monoclinic BiSb₃Se₄Te₂ (Pm), sheet, 1 ML | PBE+D3(BJ) | theoretical band gap Eg: 0.89 eV
rhombohedral MnSe (manganese selenide) (R3̄m), Sb atom occupying a Se lattice site, 1 of 14 replaced | rSCAN (remark: doubtful) | net μ_spin per cell: 0.002 μB | largest atomic spin magnetic moment: 4.280 μB
trigonal HgZnS₂ (mercury zinc sulfide) (P3m1), Al atom occupying a Hg lattice site (site 2 of 3), 1 of 9 replaced | GGA-PBE (remark: doubtful) | substitution energy: -1.70 eV
tetragonal Ge₃Si (P4̄m2) | Tersoff (force field) | volume per atom: 21.9 Å^3/atom
trigonal CdTe (cadmium telluride) (P3m1), Bi atom occupying a Te lattice site, 1 of 18 replaced | GGA-PBEsol | lattice parameter a: 4.576 Å | unit-cell parameter c: 7.571 Å | mean dopant-site bond length (CN = 4): 2.824 Å | volume change per atom: 0.269 %
hexagonal CrSi₂ | GGA-PBEsol | volume per atom: 11.6 Å^3/atom [experiment: volume = 12.02 Å³/atom (diffraction)]
rhombohedral Sc₂O₃ (scandium oxide) (R3̄c), (0001) surface, t_film = 7.2 Å | rigid-ion Morse (force field) | surface formation energy: 3.14 J/m2
tetragonal Ga-Bi compound GaBi(001) surface (P4/nmm), t_film = 14.1 Å | DFT-LDA (remark: doubtful: it includes the strain energy of another functional's geometry) | surface formation energy: 0.35 J/m2
orthorhombic ZrPtSi (zirconium platinum silicide) (Pnma), (001) surface, t_film = 7.6 Å | GGA-PBE | work function Φ: 3.88 eV
rhombohedral Al₂NP (R3m) | GGA-PBE | ΔEf: -0.64 eV/atom
tetragonal BaMnGe (barium manganese germanide) (P4/nmm), (100) surface, t_film = 9.9 Å | rev-vdW-DF2 (remark: doubtful: this method may have relaxed the cell to another structure than the given one) | net magnetization: 0.35 μB/atom
orthorhombic CGeSi₂ (Pmc2₁), neutral antisite Ge on the Si sublattice (site 1 of 2), 32 atoms/cell | PBE+D3(BJ) | density of states within about 0.4 eV of the Fermi energy: 0.104 states/eV per atom
tetragonal In-Bi compound InBi(100) surface (P4/nmm), t_film = 7.3 Å | GGA-PBEsol | work function Φ: 4.03 eV
SnGe (F-43m) | GFN1-xTB (tight binding) | volume per atom: 28.3 Å^3/atom
zinc-blende AlP (F-43m) | r2SCAN meta-GGA (remark: doubtful: it includes the strain energy of another functional's geometry) | ΔEf: -0.76 eV/atom [experiment: formation enthalpy = -166.6 kJ/mol (sphalerite)]
trigonal Au-In-Ga compound Au₃In₂Ga₄ (P3̄m1) | GGA-PBEsol | lattice parameter a: 4.431 Å | unit-cell parameter c: 10.78 Å | crystallographic density Dx: 9.959 g/cm^3 | mean nearest-neighbour (NN) spacing: 2.656 Å | shortest nearest-neighbor distance: 2.618 Å
HfZrPtS₆ (hafnium zirconium platinum sulfide), sheet | optB88-vdW | theoretical maximum gap around the Fermi energy: 1.373 eV | theoretical electronic gap between occupied and empty levels: 1.373 eV
monoclinic ZrTiO₄ (zirconium titanium oxide) (C2/m), (100) surface, t_film = 12.1 Å | WC | conduction band minimum below the vacuum level: 4.27 eV
tetragonal YRu₂P₂ (yttrium ruthenium phosphide) (I4/mmm), (100) surface, t_film = 6.0 Å | AM05 | work function Φ: 3.90 eV
Cs2HF (R-3m) | HSE06@PBE | theoretical direct band gap: 4.465 eV
monoclinic Nb₄Ta₂C₃ (niobium tantalum carbide) (C2/m), (110) surface, t_film = 9.2 Å | r2SCAN meta-GGA | theoretical band gap Eg: 0.00 eV
θ-Al₂O₃(100) surface, t_film = 5.7 Å | GGA-PBEsol | ionization potential: 7.04 eV
orthorhombic Ba₂Hf₄O₁₂PbSn (Pmm2) | GGA-PBE | CBM effective mass: 1.02 m0
orthorhombic VW₂Si₆ (vanadium tungsten silicide) (Fmmm), (001) surface, t_film = 20.4 Å | WC | work function Φ: 4.31 eV
3R-MoSSe (R3m), sheet, 4 layers | rVV10 | cleaving energy: 0.57 J/m2
2H-S₂W, sheet, 3 layers thick | rev-vdW-DF2 | conduction band minimum below the vacuum level: 4.24 eV [experiment: S2W (R3m): electron affinity = 3.62 eV (film, 1 layer, inverse photoemission with UPS)]
SnGeO4 (Pmn21), (100) surface, 9.3 Å film | PBE+D3(BJ) (remark: doubtful: it includes the strain energy of another functional's geometry) | surface formation energy: 1.79 J/m2
hexagonal W₃MoS₈ (tungsten molybdenum sulfide) (P6̄m2), neutral H in an interstitial position, 48-atom supercell, referenced to the pure elements | PBE+D3(BJ) | formation enthalpy: 1.65 eV
monoclinic Ge₂Se₃Sn₂Te (Pm), sheet, 2 layers thick | optB88-vdW (remark: doubtful) | ionization potential: 4.28 eV
monoclinic Mg₂Hg₂ZnTe₅ (magnesium mercury zinc telluride) (Cm), neutral Mg interstitial, 30 atoms/cell | SCAN | theoretical maximum gap around the Fermi energy: 1.046 eV | theoretical electronic gap between occupied and empty levels: 1.046 eV
triclinic Ge₄Si₃Sn (P1), neutral antisite Si on the Ge sublattice (site 6 of 8), 32-atom supercell, referenced to the pure elements | TPSS (remark: doubtful: it includes the strain energy of another functional's geometry) | formation enthalpy: 0.03 eV
monoclinic SrCa₂Cu₃O₆ (strontium calcium copper oxide) (P2/m), F atom occupying an O lattice site (site 1 of 2), 1 of 12 replaced | GGA-PBE | substitution energy: -1.39 eV